Simulation summary

Calculations on Co4GePt (space group P-6m2, hexagonal) (cell parameters taken from Co4GeSi) with DFT-r2SCAN yield a density of states within about 0.2 eV of the Fermi energy of 0.799 states/eV per atom, a near-E_F spin polarization of -56.42 % and a maximum local spin moment of 1.865 μ_B.
Calculations on Ba2NbSnO6 (space group Fm-3m) (at 6 GPa) with SCAN yield a density of states within about 0.2 eV of the Fermi energy of 0.804 states/eV per atom.
Calculations on Ge2C (space group I4/mmm, tetragonal) with DFT-r2SCAN (remark: doubtful) yield a density of states within about 0.2 eV of the Fermi energy of 0.378 states/eV per atom.
Calculations on PtAgCuAl (space group Pmmm, orthorhombic) (-1% strain applied along the [010] axis) with DFT-PBEsol yield a density of states within about 0.2 eV of the Fermi energy of 0.384 states/eV per atom, a Fermi velocity averaged over the Fermi surface of 6.953 10⁵ m/s, a strain-induced change in total energy of 0.320 meV per atom and a σ (uniaxial, tension positive) of -0.535 GPa.
With DFT-PBEsol, we obtain for MnFePt6 (space group P4/mmm, tetragonal) (+1.5% strain applied along the [110] axis) a density of states within about 0.2 eV of the Fermi energy of 0.827 states/eV per atom, a near-E_F spin polarization of -5.60 %, a maximum local spin moment of 3.724 μ_B, a strain-induced change in total energy of 2.693 meV per atom and a σ (uniaxial, tension positive) of 3.906 GPa.
With revPBE, we obtain for AgTaNbMo3 (space group Cmm2, orthorhombic) a density of states within about 0.2 eV of the Fermi energy of 0.775 states/eV per atom.
Calculations on ThNi2Ge2 (space group I4/mmm) (+1.5% biaxial strain in the (001) plane) with DFT-r2SCAN yield a density of states within about 0.2 eV of the Fermi energy of 0.514 states/eV per atom, a strain-induced change in total energy of 5.480 meV per atom and a ⟨σ_∥⟩ (tension positive) of 3.400 GPa.
With revPBE, we obtain for α-Sn a density of states within about 0.2 eV of the Fermi energy of 0.043 states/eV per atom.
As measured, unstrained MnSn2 (I4/mcm) has an ordered moment of 2.33 μB (for Mn). Calculations on MnSn2 (space group I4/mcm, tetragonal) ((100) in-plane biaxial strain of -2.25%) with DFT-PBE yield a density of states within about 0.2 eV of the Fermi energy of 0.541 states/eV per atom, a near-E_F spin polarization of -33.54 % and a maximum local spin moment of 2.039 μ_B.
Calculations on LiAgCuTe2 (space group C2/m, monoclinic) with LAK yield a density of states within about 0.2 eV of the Fermi energy of 0.307 states/eV per atom.
With DFT (LDA), we obtain for ordered Hf0.5Ti0.5S2 (space group I-4m2, tetragonal) (external pressure of 5 GPa) (remark: doubtful) a density of states within about 0.2 eV of the Fermi energy of 0.165 states/eV per atom.
With DFT-PBEsol, we obtain for ordered Zr0.5Ti0.5Cu (space group Amm2, orthorhombic) ((100) in-plane biaxial strain of -0.8%) a density of states within about 0.2 eV of the Fermi energy of 1.194 states/eV per atom, a Fermi velocity averaged over the Fermi surface of 1.872 10⁵ m/s, a strain-induced change in total energy of 1.508 meV per atom and a ⟨σ_∥⟩ (tension positive) of -1.470 GPa.
Calculations on RhCo3 (space group Cmmm) (-0.8% biaxial strain in the (010) plane) with DFT-PBEsol yield a density of states within about 0.2 eV of the Fermi energy of 1.324 states/eV per atom, a near-E_F spin polarization of -56.11 % and a maximum local spin moment of 1.897 μ_B.
Calculations on TaWN2 (space group P3m1, trigonal) with DFT-PBE yield a density of states within about 0.2 eV of the Fermi energy of 0.772 states/eV per atom and a Fermi velocity averaged over the Fermi surface of 2.732 10⁵ m/s.
Calculations on NaYBiI (space group P4/mmm, tetragonal) with r²SCAN+rVV10 (remark: doubtful) yield a density of states within about 0.2 eV of the Fermi energy of 0.026 states/eV per atom.
Calculations on ZrWN2 (space group R-3m, rhombohedral) with PW91 yield a density of states within about 0.2 eV of the Fermi energy of 0.475 states/eV per atom and a Fermi velocity averaged over the Fermi surface of 6.030 10⁵ m/s.